Calculated properties

r²SCAN run on LiLu3Cu2S6 [No. 157] finished: net spin moment = 0.00 μB per atom
r2SCAN+rVV10 run on Sr2Sb2O7 [No. 227] finished: shear elastic modulus = 94 GPa, modulus of elasticity in tension = 234 GPa
r²SCAN run on Zr6Co5Bi6 [No. 115] finished: formation energy = -0.39 eV atom⁻¹
G0W0 with spin-orbit coupling run on Lu2Sc2O4(OH)2Se [No. 166] finished: calculated E_gap = 3.78 eV
r²SCAN run on HoOF [Pnma] finished: bulk modulus = 150 GPa
r2SCAN+rVV10 run on CuInZr2S6 [No. 11] finished: net spin moment = 0.00 μB per atom
r2SCAN+rVV10 run on BaMo2O5F4 [No. 4] finished: bulk modulus = 43 GPa
HSE06 run on La5Y3O12 [Pm] finished: mean atomic volume = 15.7 Å3/atom
a learned potential, on slabs that it relaxed and DFT didn't run on Y3C [No. 12] finished: average surface energy of the equilibrium crystal shape from slabs relaxed with a machine-learned potential rather than DFT = 1.16 J/m², Wulff area fraction of the main facet family from slabs relaxed with a machine-learning potential but not with DFT = 30 %, flatness of the Wulff polyhedron based on surface slabs relaxed only with a machine-learned force field = 1.15, elongation of the equilibrium crystal shape from slabs relaxed with a machine-learned potential rather than DFT = 1, ECS sphericity from MLFF-relaxed slabs without DFT relaxation = 0.94
r²SCAN run on ScNi [Cmcm] finished: mean atomic volume = 16.3 Å3/atom; vs measured: ScNi (Pm-3m): volume = 15.94 Å³/atom (diffraction)
r²SCAN run on CaY4N4 [No. 160] (remark: the magnetic order is undecided) finished: absolute spin polarisation at the Fermi level = 0.00 %
r²SCAN run on LiNiGe [P63/mmc], (10-13) surface, no spin (remark: perhaps lowered by a distortion) finished: surface energy γ = 0.79 J/m²
r2SCAN+U+rVV10 run on Cr5Si2O12 [No. 2] finished: formation energy = -2.52 eV atom⁻¹
r²SCAN run on Ba2Gd5Sb5Te2 [No. 139] finished: calculated density = 6.65 g/cm^3, cohesive energy (E_coh) = 4.43 eV atom⁻¹, DOS at the Fermi level = 0.038 per eV per atom
the study of adsorption in HSE06 (starting from r2SCAN's structures) run on CaHf4Mo4Sn3B12 [P-3m1], (0001) surface finished: H adsorption energy (HSE06) = 0.61 eV, ΔE_ads(CO) at the HSE06 level = -0.42 eV, atomic hydrogen adsorption energy minus CO adsorption energy with the HSE06 hybrid functional = 1.03 eV
r2SCAN+rVV10 run on Pm2Sn2O7 [No. 227], (211)-oriented surface (remark: may be polar) finished: surface energy γ = 2.20 J/m²
r²SCAN run on Ta2Co2AlGe [P-4m2], (201) surface finished: surface energy γ = 2.39 J/m²
r²SCAN run on Rb2PdTe2 [No. 71] finished: ε_elec from r2SCAN = 6.66
r2SCAN+U+rVV10 run on TiO(NO3)2 [I212121], (001) surface (remark: may be polar) finished: surface energy γ = 0.66 J/m²
r²SCAN run on BaTiN2 [P4/nmm] finished: shear elastic modulus = 49.3 GPa, modulus of elasticity in tension = 129 GPa
r2SCAN+rVV10 run on ZnSnN2 [Pmc21] finished: mean atomic volume = 13.4 Å3/atom
r2SCAN+rVV10 run on In3AsSe6 [No. 2], no spin finished: calculated density = 5.76 g/cm^3, cohesive energy (E_coh) = 3.24 eV atom⁻¹
r²SCAN run on RbAgZrTeS2 [No. 11], (11-1)-oriented surface finished: surface energy γ = 0.31 J/m²
r²SCAN run on KNaLa2V2O8 [P21/m] finished: net spin moment = 0.00 μB per atom